Simulation summary

According to PBE, SrBeS2 [I-42d] has a cell volume per atom of 20 Å³ per atom.

According to r2SCAN, AlNb2V4Zn [P4/mmm] has a cell volume per atom of 15 Å³ per atom.

According to r2SCAN, O8Ti5 [C2/m] has a cell volume per atom of 11 Å³ per atom.

According to HSEsol, In2RbTe4Tl [I422] has a cell volume per atom of 33 Å³ per atom.

At the r2SCAN level, calcite-type CO3Sr shows a cell volume per atom of 14 Å³ per atom. As measured, CO3Sr (Pnma) has a volume of 12.84 Å³/atom (diffraction).

According to r²SCAN+rVV10, AgBiI2O [P4/nmm] has a cell volume per atom of 27 Å³ per atom.

At the r²SCAN+rVV10 level, ClZr2 [R-3m] shows a cell volume per atom of 23 Å³ per atom.

According to r2SCAN, Mn5RhPd2 [R-3m] has a cell volume per atom of 15 Å³ per atom.